Computed values

As measured, TaC (Fm-3m) has a = 4.455 Å.
Q: What does vdW-DF-cx give for rocksalt TaC in #225?
A: The lattice constant a is 4.450 Å.

In experiments on TaMn2 (P63/mmc), a = 4.852, c = 7.911 Å (MgZn2 type (C14)).
Q: What does rVV10 give for TaMn2 in P63/mmc?
A: The lattice constant a is 4.831 Å and the lattice constant c is 7.959 Å.

Task: estimate the HSE06 hybrid DFT result for Ba2V2Te2O11 in #11.
Answer: lattice constant a 7.596 Å, lattice constant b 7.698 Å, lattice constant c 9.675 Å and cell angle β 94.09 degrees

Q: What does B3LYP give for Tl2Hg3Se4 in C2/c (remark: it relaxed far from the starting structure)?
A: The lattice constant a is 13.147 Å, the lattice constant b is 7.005 Å, the lattice constant c is 15.269 Å and the cell angle β is 109.26 degrees.

In the lab, AsI3 (R-3) shows a = 7.209, c = 21.436 Å (diffraction).
Q: What does B3LYP give for AsI3 in #148 (remark: it relaxed far from the starting structure)?
A: The lattice constant a is 8.263 Å and the lattice constant c is 33.789 Å.

In experiments on PrH2 (Fm-3m), a = 5.518 Å.
Q: What does LAK give for PrH2 in Fm-3m?
A: The lattice constant a is 5.625 Å.

When BaS (Fm-3m) is measured, a = 6.384 Å.
Task: estimate the DFT (PBE) result for rocksalt BaS.
Answer: lattice constant a 6.429 Å

When TiOBr (Pmmn) is measured, a = 3.487, b = 3.787, c = 8.529 Å (diffraction, on the paper's own axes).
Q: What does B3LYP give for TiOBr in #59 (remark: it relaxed far from the starting structure)?
A: The lattice constant a is 3.573 Å, the lattice constant b is 3.791 Å and the lattice constant c is 13.093 Å.

Measurements on BiSbTeSe2 (R3m) find a = 4.16, c = 29.41 Å (powder XRD of crushed crystals).
Q: What does r2SCAN meta-GGA give for BiSbTeSe2 in #160?
A: The lattice constant a is 4.194 Å and the lattice constant c is 30.693 Å.

Experimentally, Ba4Ge3S9Cl2 (P63) has a = 9.82, c = 12.054 Å (293 K, diffraction).
Q: What does MS2 give for Ba4Ge3S9Cl2 in #173?
A: The lattice constant a is 9.877 Å and the lattice constant c is 12.161 Å.

As measured, ScSi (Cmcm) has a = 3.988, b = 9.882, c = 3.659 Å (powder, experimental cell quoted from ICSD 42946, on the paper's own axes).
Q: What does r2SCANh give for CrB-type ScSi?
A: The lattice constant a is 3.990 Å, the lattice constant b is 9.881 Å and the lattice constant c is 3.655 Å.

When Yb (Fm-3m) is measured, a = 5.46 Å (fcc, 298 K).
Q: What does vdW-DF-cx give for Yb in #225?
A: The lattice constant a is 5.066 Å.